We ran LDA on O3-NaCrO2 (R-3m) (-1% uniaxial strain along [1-100]) (remark: not the ground state) and found that its magnetic moment is 0.75 μB/atom.
When hexagonal ordered Hg₀.₅Zn₀.₅S (P6₃mc, no. 186) (under 1.5 GPa) is calculated with GGA-PBE, the mean atomic volume is 22.8 Å³/atom.
We ran GGA-PBE on orthorhombic CdSnO₂ (Cmc2₁, no. 36) and found that its calculated minimum vertical band gap is 1.244 eV.
When orthorhombic ordered Hf₀.₇₅Zr₀.₂₅C (Cmmm, no. 65) (-1.5% uniaxial deformation along [100]) is calculated with GGA-PBEsol, the unit-cell parameter a is 6.439 Å, the b-axis lattice constant is 9.264 Å, the unit-cell parameter c is 3.282 Å, the theoretical density is 11.45 g cm⁻³, the nearest-neighbor distance averaged over all atoms is 2.296 Å and the minimum first-shell coordination distance d_min of Hf is 2.288 Å.
We ran MACE-MPA-0+D3(BJ) (machine-learned potential) on hexagonal ordered LuIn₀.₅Ga₀.₅O₃ (P6̄m2, no. 187) and found that its mean atomic volume is 12.8 Å³/atom.
When orthorhombic Mo₃ReS₈ (Pmm2, no. 25) (-3% uniaxial deformation along [100]) is calculated with GFN1-xTB (tight binding) (remark: doubtful: it relaxed to a cell whose proportions differ from the given one's by over 8%), the D(E) averaged from about 0.4 eV below to about 0.4 eV above EF is 0.241 states/eV per atom, the strain-induced change in total energy is 5.775 meV per atom and the σ_uniaxial (tensile > 0) is -3.395 GPa.
We ran LDA on tetragonal Pb₂TiTaO₆ (P4/mmm, no. 123) (-0.8% uniaxial deformation along [110]) and found that its D(E) averaged from about 0.2 eV below to about 0.2 eV above EF is 0.269 states/eV per atom, its strain-induced change in total energy is 0.350 meV per atom and its σ_uniaxial (tensile > 0) is -1.343 GPa.
We ran GGA-PBE on 1T-niobium disulfide and found that its D(E) averaged from about 0.2 eV below to about 0.2 eV above EF is 0.630 states/eV per atom and its mean carrier speed at the Fermi energy is 4.254 10⁵ m/s.
When BaCaTi2O6 (Imm2) (+1% biaxial strain in the (100) plane) is calculated with rigid-ion Morse (force field) (remark: doubtful), the mean atomic volume is 12.3 Å³/atom.
We ran GGA-PBEsol on cubic PbHfO3 (Pm-3m) (at 12 GPa) and found that its unit-cell parameter a is 4.045 Å, its theoretical density is 10.88 g cm⁻³, its nearest-neighbor distance averaged over all atoms is 2.190 Å, its minimum first-shell coordination distance d_min of O is 2.022 Å, its longest O–neighbour distance in the first coordination sphere is 2.022 Å and its change in cell volume is -5.692 %.
We ran SevenNet-l3i5 (machine-learned potential) on hexagonal Tl (thallium) (P6₃/mmc, no. 194) (under 3 GPa) and found that its mean atomic volume is 28.5 Å³/atom. As measured, Tl (P63/mmc) at ambient pressure has a volume of 28.04 Å³/atom (5 K, diffraction).
We ran r²SCAN on phenacite-type germanium nitride and found that its unit-cell parameter a is 8.052 Å, its unit-cell parameter c is 3.083 Å, its theoretical density is 5.256 g cm⁻³ and its nearest-neighbor distance averaged over all atoms is 1.836 Å. Experiment gives Ge3N4 (P63/m) a = 8.028, c = 3.077 Å (β). Experiment gives Ge3N4 (rhombohedral, R-3) a density of 5.25 g/cm³ (pycnometry).
We ran GGA-PBE on cubic ordered Mg₀.₅Cd₀.₅Al₂O₄ (F4̄3m, no. 216) and found that its theoretical density is 4.277 g cm⁻³, its nearest-neighbor distance averaged over all atoms is 1.960 Å, its unit-cell parameter a is 8.333 Å and its ⟨dNN⟩ (Al site, 6-fold coordination) is 1.951 Å.
When rhombohedral SrAl₂HfO₆ (R32, no. 155) is calculated with r2SCAN+rVV10 (remark: doubtful), the directionally averaged hole effective mass (harmonic mean) is 1.915 m0.
When ZrNbSiGe (Pmm2) (at 12 GPa) is calculated with LDA, the unit-cell parameter a is 3.665 Å, the b-axis lattice constant is 7.386 Å, the unit-cell parameter c is 4.613 Å, the theoretical density is 7.574 g cm⁻³, the nearest-neighbor distance averaged over all atoms is 2.597 Å and the minimum first-shell coordination distance d_min of Ge is 2.591 Å.
We ran GGA-PBEsol on HfZr2TiN4 (Pmm2) (+1.5% biaxial strain in the (001) plane) and found that its D(E) averaged from about 0.2 eV below to about 0.2 eV above EF is 0.362 states/eV per atom, its strain-induced change in total energy is 7.961 meV per atom and its mean biaxial stress (tension positive) is 7.671 GPa.
When hexagonal Sr₂Ca₂Co₃F₁₄ (P6̄2m, no. 189) is calculated with r²SCAN, the magnetic moment is 0.14 μB/atom.
We ran PET-OMat-S (machine-learned potential) on cubic TlBr (thallium bromide) (Fm3̄m, no. 225) (lattice parameters set to TlI values) and found that its compression modulus is 5 GPa. Measurements on unstrained TlBr (Pm-3m) find a bulk modulus of 22.4 GPa (adiabatic).
We ran GGA-PBEsol on hexagonal Sc₃CuS₃Te₂ (P6̄2m, no. 189) and found that its mean atomic volume is 31.9 Å³/atom.
We ran AM05 on cubic barium zirconate ((001)-plane biaxial strain: -3%) and found that its strain-induced change in total energy is 32.57 meV per atom and its mean biaxial stress (tension positive) is -12.87 GPa.
When monoclinic ordered Ge₀.₂₅Si₀.₇₅O₂ (P2/m, no. 10) (-2.4% uniaxial deformation along [100]) is calculated with GGA-PBEsol, the directionally averaged hole effective mass (harmonic mean) is 1.270 m0, the strain-induced change in total energy is 4.467 meV per atom and the σ_uniaxial (tensile > 0) is -6.846 GPa.
When hexagonal ordered PdNiGe₀.₅Si₀.₅ (P6̄m2, no. 187) is calculated with GGA-PBE, the mean atomic volume is 13.2 Å³/atom.
We ran LDA on tetragonal Ta₃W₂Ru₅ (P4/mmm, no. 123) and found that its mean atomic volume is 14.9 Å³/atom.
We ran GGA-PBEsol on orthorhombic ordered W₀.₅Mo₀.₅ (Cmmm, no. 65) and found that its D(E) averaged from about 0.2 eV below to about 0.2 eV above EF is 0.530 states/eV per atom, its VRH shear modulus G is 140.1 GPa, its VRH-averaged elastic modulus E is 363.9 GPa and its energy relative to the CsCl-type phase is 5.30 meV per atom.
When trigonal HfReS₂Se₂ (P3m1, no. 156) ((0001)-plane biaxial strain: -1.5%) is calculated with PBE+D3(BJ), the mean atomic volume is 20.0 Å³/atom.
We ran GGA-PBE on rhombohedral Fe₃Au₃O₈ (R32, no. 155) ((0001)-plane biaxial strain: -3%) (remark: doubtful) and found that its strain-induced change in total energy is 10.11 meV per atom.
We ran r²SCAN on luzonite-type In₀.₂₅Ga₀.₇₅As and found that its calculated band gap is 0.54 eV. In experiments on In0.25Ga0.75As (alloy, F-43m), the band gap is 1.18 eV (film, strained on GaAs, optical measurement).
We ran SevenNet-0 (machine-learned potential) on rhombohedral Co₂AgCu (R3m, no. 160) and found that its softest optical mode frequency at q = 0 (negative if unstable) is 49.24 1/cm.
We ran PBE+D3(BJ) on orthorhombic ordered GaSb₀.₅PAs₀.₅ (Imm2, no. 44) (lattice parameters set to Ga₂AlP₂As values) and found that its calculated band gap is 0.00 eV.
When monoclinic ScInGaN₃ (Cm, no. 8) is calculated with LDA, the average electron effective mass is 0.19 m0.
When tetragonal ordered In₀.₅Al₀.₅Sb (I4̄2d, no. 122) (+3% biaxial strain parallel to (001), zero out-of-plane strain) is calculated with GGA-PBEsol, the strain-induced change in total energy is 17.81 meV per atom and the mean biaxial stress (tension positive) is 2.805 GPa.
We ran GGA-PBE on hexagonal V₃Cu₃Sn₂ (P6̄m2, no. 187) and found that its mean atomic volume is 15.3 Å³/atom.